compound  case  measured  method  position of the strongest Raman peak between 500 and 700 cm⁻¹ [cm-1]  absolute Raman efficiency of the dominant line in the 500–700 cm⁻¹ window [10⁻⁹ per cm and steradian]  differential Raman cross-section per unit volume summed over all non-LO lines between 500 and 700 cm⁻¹ [10⁻⁹ per cm and steradian]  Raman area ratio A_peak/A_total (strongest peak within 500–700 cm⁻¹ over full spectrum) [%]  highest zone-centre vibrational wavenumber excluding the longitudinal-optical (LO) shift [cm-1]
rhombohedral perovskite potassium niobate  window: 500 700  highest zone-centre phonon 600 cm⁻¹ (A1(TO) frequency)  r2SCAN meta-GGA  591  1397.5  2316.2  15  591